We ran HSE on a substitutional nitrogen impurity at the oxygen site in WNiSrRaO6 (F-43m) (1 of 24 replaced) (remark: not the ground state; doubtful: the moment doesn't fit the electron count, so bands are partly filled on this k-mesh) and found that its calculated largest gap near EF is 2.659 eV, its calculated occupied-unoccupied gap is 0.000 eV, its total magnetic moment per cell is 8 Bohr magnetons and its largest local magnetic moment (spin contribution) is 1.781 Bohr magnetons. We ran r²SCAN on Ba substituting for Cs in Cs2GeAs2 (Ibam) (25% Ba) (remark: doubtful: the cells may be in different spin or electronic states, so their differences needn't come from the stated change) and found that its calculated largest gap near EF is 0.793 eV. We ran HSE12 on S substituting for O (4-fold site) in Cu2WO5 (C2/m) (1 in 20) (remark: doubtful) and found that its calculated largest gap near EF is 3.204 eV. We ran DFT-LDA on a neutral vacancy on the lead sublattice (site 5 of 7) in Pb7SSe5Te (Cm) (simulation box of 42 atoms) and found that its calculated largest gap near EF is 0.478 eV and its calculated occupied-unoccupied gap is 0.000 eV. We ran PBEsol+D3 on a neutral vacancy on the sulfur sublattice (site 4 of 4) in HgCdSSe (Cm) (simulation box of 32 atoms) and found that its calculated largest gap near EF is 0.704 eV and its calculated occupied-unoccupied gap is 0.704 eV. As measured, ZnSiP2 (chalcopyrite, I-42d) has a band gap of 2.1 eV (earlier experiments on single crystals). We ran r2SCAN+D3(BJ)-ATM on a substitutional titanium impurity at the silicon site in chalcopyrite ZnSiP2 (I-42d) (1 of 10 replaced) and found that its calculated largest gap near EF is 1.233 eV and its calculated occupied-unoccupied gap is 1.233 eV. We ran DSH on V substituting for Ge in GeSi2O6 (C2/c) (1 in 4) (remark: doubtful) and found that its calculated largest gap near EF is 7.622 eV. When a substitutional vanadium impurity at the sulfur site (4-fold site) in MgS2O7 (P-1) (1 of 8 replaced) is calculated with MGGAC, the calculated largest gap near EF is 2.756 eV and the calculated occupied-unoccupied gap is 1.276 eV. In experiments on undoped VLuO4 (I41/amd), the band gap is 3.76 eV (optical absorption). When a substitutional tantalum impurity at the lutetium site in scheelite-type VLuO4 (I4_1/a) (1 of 4 replaced) is calculated with PBEsol+SOC, the calculated largest gap near EF is 1.981 eV and the calculated occupied-unoccupied gap is 0.000 eV. We ran HSE on AlB2N3 (P-4m2) and found that its calculated largest gap near EF is 3.576 eV and its calculated occupied-unoccupied gap is 3.576 eV. When Ag2CaBaAs2 (P-3m1) is calculated with r2SCAN+rVV10, the calculated largest gap near EF is 0.242 eV and the calculated occupied-unoccupied gap is 0.242 eV. When Na substituting for Sr (10-fold site) in Sr3TiO5 (I4/mcm) (1 in 12) is calculated with r2SCAN+D3(BJ)-ATM, the calculated largest gap near EF is 3.835 eV and the calculated occupied-unoccupied gap is 0.000 eV.